Simulation summary

[AM05] intermetallic YPt₂Ga₂ (No. 139): calculated energy gap = 0.00 eV
[vdW-DF-cx] pyrite-type nickel diselenide, constrained to the CuSe₂ lattice: calculated energy gap = 0.00 eV
[DFT-PBEsol] Ti₂Sn₃O₁₀ (titanium tin oxide) (No. 65): calculated energy gap = 1.53 eV
[DFT-PBE] Lu2GeSiO7 (Pm): calculated energy gap = 4.00 eV
[DFT-PBEsol] Na₃Ag₂Cl₅ (sodium silver chloride) (No. 12): calculated energy gap = 2.31 eV
[AM05] NaTiNBr (No. 160), (0001) biaxial strain, ε = +1.5%: calculated energy gap = 0.00 eV
[DFT-PBEsol] Ba₂ZrTiO₆ (barium zirconium titanium oxide) (No. 38) (remark: doubtful): calculated energy gap = 2.77 eV [measured: Ba2ZrTiO6 (alloy, Pm-3m): band gap 3.3 eV (diffuse reflectance)]
[DFT-PBE] CdMgS₂ (cadmium magnesium sulfide) (No. 160): calculated energy gap = 1.86 eV
[DFT-PBEsol] Nb₃WNi₄Si₄ (niobium tungsten nickel silicide) (No. 6), (001) biaxial strain, ε∥ = -2.4%, ε⊥ = 0: calculated energy gap = 0.00 eV
[HSE06@PBE] potassium hexachlorohafnate (No. 225): calculated energy gap = 5.65 eV
[PBE+D3(BJ)] Cu4SbAs (P4mm), +0.75% biaxial strain in the (001) plane: calculated energy gap = 0.00 eV
[DFT-HSE06] Al₂AsSb (No. 115), under uniaxial strain of -3% in the [100] direction: calculated energy gap = 1.20 eV
[HSE06@PBE] LuSbO3 (R-3): calculated energy gap = 4.32 eV
[DFT-PBE] intermetallic Fe₄Co₅Pt (No. 65): calculated energy gap = 0.00 eV
[DFT-r2SCAN] Cs2Pb2Br3I3 (Pmm2): calculated energy gap = 2.02 eV [measured: Cs2Pb2Br3I3 (alloy, Pnma): band gap 2.17 eV (film, 295 K, optical absorption)]
[r2SCAN+rVV10] diplatinum silicide (No. 194), under an applied pressure of 16 GPa: calculated energy gap = 0.00 eV
[PBE0@PBE] orthorhombic zinc germanium nitride (No. 33), (001) biaxial strain, ε = -0.5%: calculated energy gap = 3.65 eV [measured: unstrained ZnGeN2 (beta-NaFeO2-type orthorhombic, Pna21): band gap 3.4 eV (powder, UV-vis diffuse reflectance)]
[DFT (LDA)] GeBi₂S₄, 2D form, constrained to the GeBi₂Se₄ lattice: calculated energy gap = 0.00 eV
[DFT-r2SCAN] zinc chloride (No. 166), constrained to the NiCl₂ lattice: calculated energy gap = 4.78 eV
[DFT (LDA)] Pt₃TeSe₅ (No. 156), (0001) biaxial strain, ε = +1.6%: calculated energy gap = 0.00 eV
[DFT-HSE06] Ba₂BiNbO₆ (barium bismuth niobium oxide) (No. 225): calculated energy gap = 3.27 eV [measured: Ba2BiNbO6 (double perovskite, R-3): band gap 2.8 eV (film, 300 K, UV-vis-NIR absorption)]
[DFT-PBEsol] intermetallic IrCu₂Al (No. 160), constrained to the AgCu₂Al lattice: calculated energy gap = 0.00 eV
[DFT (LDA)] intermetallic NiV₂ (No. 225): calculated energy gap = 0.00 eV
[HSE06@PBE] β-quartz silica: calculated energy gap = 7.38 eV [measured: SiO2 (phase not stated): band gap 9.0 eV (300 K)]
[DFT-PBE] Ta₂HfNbV₂C₄ (No. 6): calculated energy gap = 0.00 eV
[PBE+D3(BJ)] zinc metasilicate (No. 155), under uniaxial strain of +1.2% in the [0001] direction: calculated energy gap = 2.93 eV
[DFT-PBEsol] CoNiCuAl3 (Cmcm), at 6 GPa: calculated energy gap = 0.00 eV
[DFT-r2SCAN] tetragonal perovskite barium titanate: calculated energy gap = 2.23 eV [measured: band gap 3.26 eV (tetragonal, 298 K)]
[SCAN] Ba2CuTe3 (P-6): calculated energy gap = 0.00 eV
[DFT-PBEsol] Cs2Pb2Cl3Br3 (P-4m2): calculated energy gap = 1.60 eV [measured: CsPbBr1.5Cl1.5 (alloy, Pnma): band gap 2.72 eV]
[DFT-PBEsol] calcite-type gallium borate (No. 167): calculated energy gap = 3.74 eV
[DFT-r2SCAN] CaCdSn₆S₈ (calcium cadmium tin sulfide) (No. 111): calculated energy gap = 0.41 eV